Calculated properties

r²SCAN-L run on Y2CoTiO6 (space group R-3) finished: net spin moment = 0.20 μB per atom
vdW-DF2 run on Mn3FePd4 (space group P2/m), -0.5% biaxial strain parallel to (001) finished: net spin moment = 1.94 μB per atom
HSE06 run on Pr2O2S (space group P-3m1) finished: net spin moment = 0.80 μB per atom
HSE12 run on Ni2MnFe (space group Pmm2) finished: net spin moment = 2.05 μB per atom
PBEsol run on Zr2FeNi9 (space group P4/mmm) finished: net spin moment = 0.40 μB per atom
r2SCAN run on cubic strontium ferrate(IV) finished: net spin moment = 0.78 μB per atom [experimental value: saturation moment per atom 0.7 μB (in a saturating field, 4 K, pulsed-field magnetization along [111])]
HSE06 run on corundum-type vanadium sesquioxide (space group R-3c), -0.5% biaxial strain parallel to (11-20) finished: net spin moment = 0.80 μB per atom
HSE06 run on CsCrTe2 (space group R3m), +1% biaxial strain parallel to (0001) finished: net spin moment = 0.75 μB per atom